First-principles data

Experimentally, Pr2NiMnO6 (P21/c) has a saturation moment per atom of 0.495 μB (monoclinic double perovskite, ceramic, 10 K, SQUID magnetometry). r²SCAN+U gives Pr2NiMnO6 (P21/c) (remark: 4f moments left out) a net magnetic moment μ of 0.50 μB per atom.
at 0 K, r²SCAN+rVV10 predicts that Ba2P6O17 (P21) has a maximum r_ij^S of 1.08 pm/V, a largest product of refractive index cubed and clamped Pockels coefficient of 4.5 pm/V and a constant-strain n³r normalised by the permittivity along the field for the most favourable direction of 0.65 pm/V.
r²SCAN, Reuss's bound at 300 K predicts that the Co-Zr-Al compound Co2ZrAl (Fm-3m, cubic) has a bulk modulus in the Reuss approximation at T = 300 K from the r2SCAN meta-GGA of 143.5 GPa.
r2SCAN predicts that the Y-Co-Ni compound YCo3Ni2 (Cmmm, orthorhombic) has a formation energy per atom of -0.14 eV/atom.